DFT results

With vdW-DF-cx, we obtain for La2Sc2BiSb (space group I4mm) a mean atomic volume of 28.7 Å3/atom.

Calculations on SnO2 (space group P-3m1) with r2SCAN+D3(BJ) yield a mean atomic volume of 13.3 Å3/atom. In experiments on SnO2 (P42/mnm), the volume is 11.92 Å³/atom (diffraction).

Calculations on In3AlAsSb3 (space group Cm) with PBEsol yield a mean atomic volume of 31.7 Å3/atom.

With r2SCAN, we obtain for AsNO (space group Cc, #9) a mean atomic volume of 15.0 Å3/atom.

With PBEsol, we obtain for PtS2 (space group Fd-3m) a mean atomic volume of 20.6 Å3/atom. In the lab, PtS2 (P-3m1) shows a volume of 18.26 Å³/atom (diffraction).

With MACE-MPA-0 (machine-learned potential), we obtain for Ba4Cu8Te3Se5 (space group Pm) a mean atomic volume of 24.1 Å3/atom.

Calculations on cubic cadmium peroxide (space group Pa-3, #205) with MACE-MPA-0 (machine-learned potential) yield a mean atomic volume of 13.0 Å3/atom.

Calculations on As₇PTe₆ (space group Pm, #6) with rev-vdW-DF2 yield a mean atomic volume of 25.5 Å3/atom.

Calculations on BaCuBSe3 (space group C2/m) with HSE06 yield a mean atomic volume of 25.5 Å3/atom.

With r2SCAN, we obtain for Cd2Si2P3As (space group C2) a mean atomic volume of 21.9 Å3/atom.

Calculations on HfMgSn₂ (space group R-3m, #166) with PET-OMAD-S (machine-learned potential) yield a mean atomic volume of 21.9 Å3/atom.

Calculations on Pb3Zn2S5 (space group C2/m) with MACE-MPA-0 (machine-learned potential) yield a mean atomic volume of 25.8 Å3/atom.

With SevenNet-l3i5 (machine-learned potential), we obtain for FeMg₃O₄ (space group Pm-3m, #221) a mean atomic volume of 9.8 Å3/atom.

With PBEsol, we obtain for Ag₂HgS₄Si (space group Pmn2₁, #31) a mean atomic volume of 21.7 Å3/atom.

Calculations on BaInPdSn₂ (space group I4mm, #107) with r2SCAN yield a mean atomic volume of 27.3 Å3/atom.

With CHGNet 0.3.0 (machine-learned potential), we obtain for Pb₃SeSn₂Te₄ (space group Imm2, #44) a mean atomic volume of 33.4 Å3/atom.

With PET-OMAD-S+D3(BJ) (machine-learned potential), we obtain for Al₃Ga₂InSe₃Te₃ (space group Cm, #8) a mean atomic volume of 26.2 Å3/atom.

With r2SCAN, we obtain for BaP₃ (space group C2/m, #12) a mean atomic volume of 24.9 Å3/atom.

With r2SCAN, we obtain for TaSnSe2 (space group P63/mmc) a mean atomic volume of 23.6 Å3/atom.

With PBEsol, we obtain for CSiV₃ (space group Cmcm, #63) a mean atomic volume of 11.3 Å3/atom.

Calculations on Ge₂NiPd₂V (space group P-4m2, #115) with MACE-MPA-0 (machine-learned potential) yield a mean atomic volume of 14.5 Å3/atom.

With HSE06+D3, we obtain for platinum diselenide (space group C2/m, #12) a mean atomic volume of 21.7 Å3/atom. As measured, PtSe2 (P-3m1) has a volume of 20.18 Å³/atom (diffraction).

Calculations on BaCdCs₂S₄Zn (space group Cm, #8) with optB88-vdW yield a mean atomic volume of 30.8 Å3/atom.

With r2SCAN, we obtain for Pb2SnSSe2 (space group Imm2) a mean atomic volume of 27.8 Å3/atom.